DFT results

r²SCAN+U run on potassium iron oxide (KFeO2) [Cmcm, No. 63] finished: cell volume per atom = 14.8 Å^3/atom; vs observed: KFeO2 (Pbca): volume = 15.55 Å³/atom (diffraction)
r²SCAN run on sodium manganese sulfide (Na2MnS3) [C2/m, No. 12] finished: calculated smallest direct band-gap energy Eg,dir = 1.24 eV
HSE run on WTe2O7 [Pmn21, No. 31] finished: calculated band gap = 4.31 eV
r²SCAN run on Gd-Hf-Os compound GdHfOs4 [F-43m, No. 216] finished: maximum magnetic moment on an individual atom = 7.08 μ_B, magnetic polarization J = 0.76 T, unsigned degree of spin polarisation at EF = 33 %, FM stabilisation energy against the most favourable competing order = 15 meV per magnetic atom
r²SCAN run on BaSr2Fe2N4 [Immm] finished: net magnetization = 0.00 μB per atom
GGA-PBE run on Ba2Mg2Sb2Se [R-3m, No. 166] finished: calculated band gap = 1.01 eV
r²SCAN+rVV10 run on potassium europium indium sulfide (KEu2InS4) [I-42m, No. 121] finished: ΔEf = -1.68 eV per atom
r²SCAN+U run on manganese oxide (Mn5O8) [Imm2, No. 44] finished: ΔEf = -1.91 eV per atom
GGA-PBE run on Ti2Ge3B2O13 [C2] finished: volumetric mass density = 1.47 g/cm³, energy relative to the most stable decomposition products = 65 meV atom⁻¹, cohesive energy per atom = 5.90 eV per atom
r²SCAN run on RbMn2AsPo [I4mm, No. 107] finished: net magnetization = 0.00 μB per atom
GGA-PBE run on Se [R-3, No. 148] finished: volumetric mass density = 4.68 g/cm³, energy relative to the most stable decomposition products = 210 meV atom⁻¹, cohesive energy per atom = 2.42 eV per atom, density of states at the Fermi level = 0.37 per eV per atom; vs observed: Se (P3121): cohesive energy = 2.35 eV per atom (sublimation energy); Se (hexagonal chains, P3121): density = 4.81 g/cm³ (298 K)
HSE run on potassium lanthanum niobium oxide (KLa2NbO6) [C2/m, No. 12] finished: calculated smallest direct band-gap energy Eg,dir = 5.31 eV, volumetric mass density = 5.33 g/cm³, energy relative to the most stable decomposition products = -27 meV atom⁻¹
r²SCAN+rVV10 run on BaSbO2(OH)3 [P1, No. 1] finished: net magnetization = 0.00 μB per atom
r²SCAN run on barium copper telluride (BaCu2Te2) [I4/mmm, No. 139] finished: volumetric mass density = 6.67 g/cm³, energy relative to the most stable decomposition products = 69 meV atom⁻¹, cohesive energy per atom = 3.69 eV per atom
r²SCAN+rVV10 run on cesium gadolinium zinc telluride (CsGdZnTe3) [Cmcm, No. 63] finished: ΔEf = -1.30 eV per atom
r²SCAN run on Co2SiO4 [Fd-3m] finished: cell volume per atom = 9.6 Å^3/atom; vs observed: Co2SiO4 (Pnma): volume = 10.51 Å³/atom (2 K, diffraction)
r²SCAN run on Ar4CsKTe [P-6m2, No. 187] finished: ΔEf = -0.42 eV per atom
r²SCAN run on K4ZnS3 [Cm] finished: cell volume per atom = 30.6 Å^3/atom
r²SCAN run on rubidium silver chloride (RbAgCl2) [Pa-3, No. 205] finished: net magnetization = 0.00 μB per atom
HSE run on Li2Ge(CN2)2 [P-3m1, No. 164] finished: calculated smallest direct band-gap energy Eg,dir = 3.51 eV
a constant relaxation time in r²SCAN with spin-orbit coupling run on thallium cadmium tin telluride (Tl2CdSnTe4) [I-42m, No. 121], temperature: 300, doping: 20 finished: n-type Seebeck coefficient S (CRTA, n = 10²⁰ cm⁻³, T = 300 K) = -102 μV/K, p-type Seebeck coefficient S (CRTA, p = 10²⁰ cm⁻³, T = 300 K) = 69 μV/K
vdW-DF3-opt2 run on CuSiO3 [Pmma, No. 51] finished: maximum magnetic moment on an individual atom = 0.61 μ_B, magnetic polarization J = 0.00 T, FM stabilisation energy against the most favourable competing order = -23 meV per magnetic atom
HSE run on Cs3OI [Pm-3m, No. 221] finished: calculated band gap = 1.64 eV
r²SCAN+U run on Ba2CoSbO6 [C2/c, No. 15] finished: cell volume per atom = 13.3 Å^3/atom
GGA-PBE run on TbNiGa2 [Cmcm] finished: incompressibility = 92 GPa
r²SCAN run on scandium nickel aluminum germanide (Sc3NiAl3Ge2) [P-62m, No. 189] finished: volumetric mass density = 4.60 g/cm³, energy relative to the most stable decomposition products = -37 meV atom⁻¹, cohesive energy per atom = 4.71 eV per atom, density of states at the Fermi level = 0.44 per eV per atom
r²SCAN run on sodium magnesium aluminum fluoride (Na2MgAlF7) [Imma, No. 74] finished: ΔEf = -3.58 eV per atom
r²SCAN+D3 run on Gd6Te2S7 [P-31m, No. 162] finished: volumetric mass density = 6.11 g/cm³, energy relative to the most stable decomposition products = 59 meV atom⁻¹
HSE run on cesium yttrium oxide (CsYO2) [P63/mmc, No. 194] finished: ΔEf = -2.70 eV per atom
r²SCAN run on Gd-Sc-Sn compound Gd3Sc2Sn3 [P63/mcm, No. 193] finished: maximum magnetic moment on an individual atom = 7.28 μ_B, magnetic polarization J = 1.29 T, unsigned degree of spin polarisation at EF = 58 %, FM stabilisation energy against the most favourable competing order = 17 meV per magnetic atom
r²SCAN run on lanthanum zinc arsenide (LaZnAs2) [P4/nmm, No. 129] finished: net magnetization = 0.00 μB per atom
r²SCAN+rVV10 run on K-Au-Bi compound K3Au3Bi2 [P-3m1, No. 164] finished: volumetric mass density = 6.11 g/cm³, energy relative to the most stable decomposition products = 57 meV atom⁻¹, cohesive energy per atom = 2.76 eV per atom